trigonal ordered In₀.₅Ga₀.₅Sb in P3m1, No. 156, -3% biaxial strain in the (0001) plane, other dimensions held
functional: LDA
remark: without LO-TO splitting
highest-frequency Γ mode without LO–TO splitting: 227 cm⁻¹

3R-MoS₂ in R3m, No. 160, at 1 GPa
functional: PBE+D3(BJ)
remark: without LO-TO splitting
highest-frequency Γ mode without LO–TO splitting: 465 cm⁻¹
measured: MoS2 (P63/mmc) at ambient pressure: highest zone-centre phonon 470 cm⁻¹ (300 K, infrared reflectivity)

orthorhombic MnCoPtNi₅ in Pmmm, No. 47
functional: PET-OMat-S (machine-learned potential)
remark: without LO-TO splitting
highest-frequency Γ mode without LO–TO splitting: 263 cm⁻¹

trigonal Mg₃P₂ in P3̄m1, No. 164
functional: r2SCAN
remark: without LO-TO splitting
highest-frequency Γ mode without LO–TO splitting: 346 cm⁻¹

Ta3Nb4C7 in C2/m
functional: MACE-MPA-0 (machine-learned potential)
remark: without LO-TO splitting
highest-frequency Γ mode without LO–TO splitting: 640 cm⁻¹

chalcopyrite ZnSnAs₂, at 1.5 GPa
functional: PBE
remark: without LO-TO splitting
highest-frequency Γ mode without LO–TO splitting: 235 cm⁻¹

Sb₂Te₃, sheet, +0.5% biaxial strain in its plane
functional: PBE
remark: without LO-TO splitting
highest-frequency Γ mode without LO–TO splitting: 168 cm⁻¹

orthorhombic ordered Na₀.₂₅Li₀.₇₅H in Pmmm, No. 47, +1.5% biaxial strain in the (100) plane, other dimensions held
functional: PBE
remark: without LO-TO splitting
highest-frequency Γ mode without LO–TO splitting: 1080 cm⁻¹

tetragonal NbPO₅ in P4/nmm, No. 129
functional: PBE
remark: without LO-TO splitting
highest-frequency Γ mode without LO–TO splitting: 1126 cm⁻¹

trigonal ordered Ge₀.₂₅Si₀.₇₅ in P3m1, No. 156, +2% biaxial strain in the (10-10) plane
functional: SevenNet-0 (machine-learned potential)
remark: without LO-TO splitting
highest-frequency Γ mode without LO–TO splitting: 387 cm⁻¹
measured: Ge0.25Si0.75 (diamond-type random alloy, Fd-3m): highest zone-centre phonon 502 cm⁻¹ (film, 300 K, Raman scattering)

rhombohedral ordered NiGe₀.₂₅Si₀.₇₅ in R3, No. 146
functional: PET-OMat-S (machine-learned potential)
remark: without LO-TO splitting
highest-frequency Γ mode without LO–TO splitting: 358 cm⁻¹

monoclinic Pb₂HfSnO₆ in C2/m, No. 12
functional: SevenNet-0+D3(BJ) (machine-learned potential)
remark: without LO-TO splitting
highest-frequency Γ mode without LO–TO splitting: 753 cm⁻¹

HfSnGeSiS8 in P2
functional: MACE-MPA-0 (machine-learned potential)
remark: without LO-TO splitting
highest-frequency Γ mode without LO–TO splitting: 455 cm⁻¹

Ru3Sb4 in C2/m
functional: PET-OMAD-S (machine-learned potential)
remark: without LO-TO splitting
highest-frequency Γ mode without LO–TO splitting: 236 cm⁻¹

tetragonal Mg₂CdZnS₄ in I4̄2m, No. 121, +1.2% biaxial strain in the (001) plane
functional: PBE
remark: without LO-TO splitting
highest-frequency Γ mode without LO–TO splitting: 331 cm⁻¹

Ga2PAs in Pmn21
functional: GFN1-xTB (tight binding)
remark: without LO-TO splitting
highest-frequency Γ mode without LO–TO splitting: 321 cm⁻¹